DFT results

Compound & Symmetry & System & Theory & Remark & Result & observed \\
\hline
Al$_{2}$O$_{3}$ & #160 & - & GW (G0W0 from PBE) & - & computed min. direct gap 6.359 eV & Al2O3 (α, R-3c): band gap 8.8 eV (direct) \\
Ge$_{3}$Si$_{3}$N$_{8}$ & #6 & -3% biaxial strain in the (001) plane & PBEsol & - & CBM effective mass 0.44 m0 & - \\
HfSi$_{5}$C$_{6}$ & #156 & - & PBEsol & - & E$_{f}$ -0.16 eV atom⁻¹ & - \\
In2GaP3 & Imm2 & - & PET-MAD-S 1.6 (machine-learned potential) & - & elastic Debye temperature θ$_{D}$ 326.4 K & - \\
GeBiSbSe$_{4}$ & #119 & at 8 GPa & LDA & - & volume 23.6 Å³ per atom & - \\
CuTe & F-43m & - & SCAN & - & DOS near E$_{F}$ (about ±0.2 eV) 0.719 states/eV per atom; Fermi-surface average of v$_{F}$ 6.455 10⁵ m/s & - \\
In$_{2}$ScAlO$_{6}$ & #148 & - & PBEsol & - & m$_{h}$* (harmonic average over directions) 2.038 m0 & - \\
Ba2ZrPbO6 & I4/m & - & PBEsol & doubtful: the cell is unstable against strain in DFT & second-order elastic constant C$_{11}$ 226.9 GPa; second-order elastic constant C$_{12}$ 86.00 GPa; second-order elastic constant C$_{13}$ 91.71 GPa; second-order elastic constant C$_{33}$ 262.3 GPa; second-order elastic constant C$_{44}$ -7.33 GPa; G$_{VRH}$ 29.38 GPa & - \\
NiO & - & freestanding sheet & PBE & - & DOS near E$_{F}$ (about ±0.2 eV) 0.705 states/eV per atom; spin polarization P close to the Fermi level -44.68 %; max. atomic spin moment m$_{s}$ 0.868 μ_B & - \\
ZnS2O5 & Pbcn & on the lattice of ZnSe2O5 & PBEsol & - & computed band-gap energy 2.73 eV & - \\
BaSe & #225 & on the lattice of BaTe & SevenNet-0 (machine-learned potential) & - & second-order elastic constant C$_{11}$ -2.26 GPa; second-order elastic constant C$_{12}$ 0.96 GPa; second-order elastic constant C$_{44}$ -3.32 GPa & - \\
A15 Mo$_{3}$Pt & #223 & -2.4% uniaxial strain along [111] & MACE-MPA-0 (machine-learned potential) & - & volume 15.7 Å³ per atom & unstrained Mo3Pt (Pm-3n): volume 15.50 Å³/atom (diffraction) \\